Calculated properties

WSSe (P-6m2), +3.6% shear strain between [1-100] and [0001]
functional: GFN1-xTB (tight binding)
remark: doubtful: it relaxed to a cell whose proportions differ from the given one's by over 8%; without LO-TO splitting
highest Γ-point phonon frequency: 438 cm⁻¹
experimental value: WSSe (P3m1): highest zone-centre phonon = 422 cm⁻¹ (film, 1 layer, 10 K, Raman)

Al₄P₂AsSb (No. 38)
functional: PET-OMat-S+D3(BJ) (machine-learned potential)
remark: without LO-TO splitting
highest Γ-point phonon frequency: 419 cm⁻¹